Simulation summary

| Compound | Space group | Case | Theory | Atomic volume [A^3/atom] | measured |
|---|---|---|---|---|---|
| cubic Hf3 N4 | I-43d | - | PBEsol | 15.1 | - |
| rhombohedral Cd2 I1 P1 | R3m | +3% [1-100] uniaxial strain | LDA | 29.8 | - |
| rhombohedral C5 Hf8 | R-3m | - | SevenNet-0 (machine-learned potential) | 15.3 | - |
| tetragonal Al2 Ir1 | P4/mmm | - | PBEsol | 16.8 | - |
| hexagonal Ge2 Ti1 Zr1 | P-6m2 | relaxed from P-6m2 | vdW-DF-cx | 18.8 | - |
| tetragonal Ba2 O6 Sn1 Ti1 | P4/mmm | - | PET-OMat-S (machine-learned potential) | 13.9 | - |
| orthorhombic Nb3 Sb4 Ta1 | Pmm2 | - | PBE | 21.4 | - |
| monoclinic Mn1 Na3 O3 | P21/c | - | PBE+U | 14.3 | - |
| 4H-SiC | P63mc | relaxed from P63mc | r²SCAN | 10.3 | SiC (24-layer polytype, R3m): volume 10.37 Å³/atom (diffraction) |
| In4S3Te3 | C2/m | at 3 GPa | PBE+D3(BJ) | 24.9 | - |
| orthorhombic C1 Cd4 Fe4 O1 | Pmmm | - | PBEsol | 15.4 | - |
| β-quartz SiO2 | - | - | SCAN | 13.6 | volume 13.23 Å³/atom (diffraction) |
| calcite CaCO3 | - | (0001) in-plane biaxial strain of -0.8% | r²SCAN | 12.3 | unstrained CaCO3 (R-3c): volume 12.24 Å³/atom (diffraction) |
| cubic PbTiO3 | Pm-3m | - | PBEsol | 12.0 | PbTiO3 (P4mm): volume 12.68 Å³/atom (298 K, diffraction) |
| tetragonal C1 N3 Nb2 Ta2 | P4/mmm | - | PBE | 10.9 | - |
| monoclinic C1 Cl1 La1 N2 | P21/m | (001) in-plane biaxial strain of +1.5% | PBEsol | 15.8 | unstrained C1 Cl1 La1 N2 (P21/m): volume 15.92 Å³/atom (diffraction) |